Crystal  Space group  Case  Functional  Remark  Result  expt.
Ta₂NbCN₂  #40  on the lattice of Ta2VCN2  PBEsol  -  electrical resistivity at 300 K 20.4 micro-ohm cm  -
GeBi2SeTe3  R3m  +3.6% biaxial strain in the (11-20) plane  LDA  -  atomic volume 30.8 A^3/atom  -
BaZn₄Ge₂Si  #123  -  PBEsol  -  density of states N(E) averaged over approximately E_F ± 0.2 eV 0.243 states/eV per atom  -
V₅W₄  #164  -  HSE06  -  calculated electronic band gap 0.00 eV  -
ZrSHCl  R3m  +1.2% uniaxial strain along [1-100]  HSE06+D3(BJ)  -  lowest ω_opt(Γ) (< 0 if imaginary) 194.5 cm^-1  -
B3AlP3As  Amm2  at 4.5 GPa  OFR2  -  density of states N(E) averaged over approximately E_F ± 0.2 eV 0.031 states/eV per atom  -
Pb₂SnGeP₄  #82  -  optB88-vdW  -  atomic volume 26.9 A^3/atom  -
Cu3PSe4  I-42m  -  PBE0  -  calculated electronic band gap 1.96 eV  Cu3PSe4 (Pmn21): band gap 1.35 eV (optical band gap)
Ta₂VCN₂  #6  -  PBEsol  -  polycrystalline P-wave velocity 6.573 km s⁻¹; transverse sound velocity v_t of the polycrystalline aggregate 3.694 km s⁻¹; Debye temperature Θ_D from the average sound velocity 555.5 K  -
Ag₂CdSiSe₃Te  #8  +3% biaxial strain in the (100) plane  r2SCAN  without LO-TO splitting  ω_max(Γ) 381 cm^-1  -
BaRu₂Sn₂  #139  -  SevenNet-l3i5 (machine-learned potential)  without LO-TO splitting  ω_max(Γ) 201 cm^-1  -
YRhCuZn  F-43m  on the lattice of YRhPdZn  HSE06  -  density of states N(E) averaged over approximately E_F ± 0.2 eV 0.459 states/eV per atom; mean magnitude of the group velocity on the Fermi surface 6.605 10⁵ m/s  -